DFT results

1. orthorhombic KGaSnSe4 (space group I222): revPBE+D3 V/N 29.5 Å³ per atom
2. matlockite-type SrClF (space group P4/nmm): LDA V/N 18.3 Å³ per atom [measured: volume 19.74 Å³/atom (diffraction)]
3. orthorhombic RuGa2 (space group Fddd): revPBE+D3 lattice constant a 4.704 Å, cell length b 8.098 Å, unit-cell parameter c 8.679 Å [measured: a = 8.19, c = 8.712 Å (orthorhombic TiSi2 type, ceramic, powder XRD, on the paper's own axes)]
4. hexagonal NiS: HSE06 lattice constant a 3.485 Å, unit-cell parameter c 5.536 Å [measured: a = 3.42, c = 5.3 Å (β, B8)]
5. Nd3Ni13B2 (space group P6/mmm): r2SCAN+D3 (remark: 4f moments left out) spin moment per Ni atom 0.48 μB
6. GdAg2 (space group I4/mmm): HSE06+D3 lattice constant a 3.680 Å, unit-cell parameter c 9.164 Å [measured: a = 3.728, c = 9.296 Å (MoSi2 type, X-ray diffraction)]
7. scheelite-type PbMoO4: HSE06 heat of formation -1.79 eV/atom [measured: formation enthalpy -1051.9 kJ/mol, or -1.817 eV/atom (wulfenite, 298.15 K)]
8. α-Al2O3: r²SCAN lattice constant a 4.762 Å, unit-cell parameter c 13.002 Å [measured: a = 4.76 Å (α, powder, X-ray diffraction)]